Computed values

crystal	symmetry	system	functional	average volume per atom [Å³/atom]	experiment
Ti2PdNiSi4	Pm	-3.6% uniaxial strain along [010]	PET-OMat-S (machine-learned potential)	14.0	-
La2YSnSb	Pmc21	-	DFT (r2SCAN)	32.1	-
BaPbBr	R-3m	-	rev-vdW-DF2	37.4	-
MgNa2SiSe4	I-42m	-	PET-OMat-S (machine-learned potential)	28.2	-
Pb2CdSnTe4	Cccm	-	PET-OMat-S (machine-learned potential)	33.1	-
CuAgC8As6	Cm	-	r2SCAN+D3(BJ)	15.4	-
PbZrO3	R-3	+0.5% uniaxial strain along [0001]	SevenNet-0 (machine-learned potential)	18.3	unstrained PbZrO3 (Pbam): volume = 14.25 Å³/atom (300 K, diffraction)
Eu3HgSTe3	R3m	+3% biaxial strain in the (11-20) plane	DFT (PBEsol)	30.3	-
CeY3Rh4P4	C2	-1% biaxial strain in the (001) plane	DFT (PBEsol)	18.0	-
In4Sn3	R-3m	-	DFT (PBEsol)	27.6	-
Pt2CoRu5Al8	I4/mmm	-1% biaxial strain in the (100) plane	DFT (PBEsol)	13.0	-
Sc2Cu2Al2InSn	Cmmm	+0.75% biaxial strain in the (100) plane	hybrid DFT (HSE06)	18.3	-